| Formula | Symmetry | System | Theory | Remark | Result | experiment |
|---|---|---|---|---|---|---|
| SnGeSSe3 | - | Al substitutional on Ge (AlGe) in a sheet, 25% Al | LDA | doubtful | net spin moment of the cell 0.000 μB; largest spin moment on one atom 0.000 μB | - |
| zinc-blende GaP(110) slab | #216 | 5.8 Å film | PBE+D3(BJ) | - | surface energy 1.05 J/m2 | surface energy 1.9 J/m² (zinc-blende, (110) face) |
| LiAgF2 | Pmn21 | (110) surface, 8.5 Å film | PBEsol | doubtful: it includes the strain energy of another functional's geometry | surface energy 0.17 J/m2 | - |
| C | #166 | sheet, 5 layers | revTPSS | - | work function 4.19 eV | C (graphene monolayer, P63/mmc): work function 4.4 eV (monolayer, UPS) |
| ScNbN2Br2 | - | C substitutional on N (CN) (site 2 of 2) in a sheet, 25% C | PBE | doubtful: the moment doesn't fit the electron count, so bands are partly filled on this k-mesh | net spin moment of the cell 0.519 μB; largest spin moment on one atom 0.200 μB | - |
| SnSi2Ge3 | #31 | - | PET-OMAD-S (machine-learned potential) | - | lowest optical phonon at the zone centre (negative if imaginary) 38.44 cm⁻¹ | - |
| rock-salt TbN | - | - | WC | - | computed band gap 0.00 eV | - |
| CuPt-ordered InGaSb2 | R3m | (11-20) surface, 6.7 Å film | PBEsol | - | work function 4.61 eV | - |
| perovskite KNiF3 | - | O substitutional on F (OF), 16.7% O | PBE+U | not the ground state | net spin moment of the cell 4.912 μB; largest spin moment on one atom 1.789 μB | - |
| Zr-Pt-Ni-Sn compound Zr2PtNiSn2 | #160 | (11-20) surface, 6.7 Å film | PBE | - | mean distance to the nearest neighbour 2.630 Å; distance between the film's outermost nuclei 4.863 Å; shortest distance between two atoms 2.554 Å | - |
| TiNbGe4 | C2 | Hf substituting for Ti, 1 in 5 | PBE | - | lattice constant a 3.728 Å; lattice constant b 14.45 Å; lattice constant c 3.758 Å; mean distance from the doped site to its 10 nearest neighbours 2.846 Å; change in volume per atom 1.102 % | - |
| AlB2-type LuSi2 | - | neutral Lu vacancy (VLu), 36-atom cell | r2SCAN | - | density of states within about 0.4 eV of the Fermi level 0.443 states/eV per atom | - |
| barium lead titanium oxide BaPb2Ti3O9 | #156 | - | PBE | - | volume 13.1 Å³/atom | - |
| ordered Mg0.5Zn0.5O(11-20) slab | #156 | 8.2 Å film | PET-MAD-S 1.6 (machine-learned potential) | - | surface energy 1.35 J/m2 | - |
| iron nickel silicide FeNiSi2 | #31 | (010) surface, 10.6 Å film | PBEsol | doubtful | surface energy 3.11 J/m2 | - |
| Se | #152 | substitutional Si dopant (SiSe), 1 in 27 | PBEsol+D3(BJ) | doubtful: it includes the strain energy of another functional's geometry | substitution energy 0.06 eV | - |